Simulation summary

Crystal; Symmetry; Case; Method; Result; observed
CdI2-type vanadium diiodide; P-3m1; -; hybrid DFT (HSE06); theoretical minimum direct energy gap 3.82 eV; -
MnVO3; R-3; -; DFT (r2SCAN); "volumetric mass density 4.92 g/cm³; energy above the convex hull of competing phases 1 meV atom⁻¹"; -
Y3Mg3FeSb2; P-62m; -; DFT-PBE; net magnetic moment μ 0.00 μ_B/atom; -
magnesium heptaboride (MgB7); Imma; -; DFT (r2SCAN); V/N 7.9 A^3/atom; volume = 7.95 Å³/atom (293 K, diffraction)
Ti3Bi; Cmcm; no spin; DFT (r2SCAN); V/N 18.5 A^3/atom; -
Sr7Mn2O11; I4/mmm; -; DFT (r2SCAN); net magnetic moment μ 0.00 μ_B/atom; -
FeRhAs; Pnma; -; DFT (r2SCAN); net magnetic moment μ 0.00 μ_B/atom; -
PuPd3B2; P6/mmm; -; DFT-PBE; "volumetric mass density 11.39 g/cm³; energy above the convex hull of competing phases 218 meV atom⁻¹; crystal binding energy relative to isolated atoms 4.76 eV atom⁻¹; density of states at the Fermi energy 1.00 per eV per atom"; -
Ca2YNi; Cmcm; -; DFT (r2SCAN); V/N 31.1 A^3/atom; -
filled skutterudite BaRu4As12; -; -; DFT-PBE; V/N 19.0 A^3/atom; -
lithium aluminum hydride (LiAlH4); I4_1/a; -; DFT (r2SCAN); "volumetric mass density 1.18 g/cm³; energy above the convex hull of competing phases 27 meV atom⁻¹; crystal binding energy relative to isolated atoms 2.61 eV atom⁻¹"; LiAlH4 (P21/c): density = 917 kg/m³, or 0.917 g/cm³ (298 K), cohesive energy = 1472.7 kJ/mol (298 K)
K3Mn2O8; R-3m; -; DFT (r2SCAN); "maximum atomic magnetic moment μ_max 0.42 μ_B; saturation magnetisation μ_0M_s 0.06 T; spin polarization ratio at the Fermi energy (absolute value) 100 %"; -